Formula	Symmetry	Case	Theory	Result	observed
HfZrTi2S8	P3m1	-3% uniaxial strain along [11-20], other dimensions held	rVV10	strain energy per atom 8.652 meV per atom; stress along the uniaxial loading direction (positive for tension) -4.502 GPa	-
hexagonal quicklime (CaO)	P63/mmc, no. 194	(0001) biaxial strain, ε = -0.75%	DFT (LDA)	cell volume per atom 12.9 A^3/atom	unstrained CaO (Fm-3m): volume = 13.95 Å³/atom (298 K, diffraction)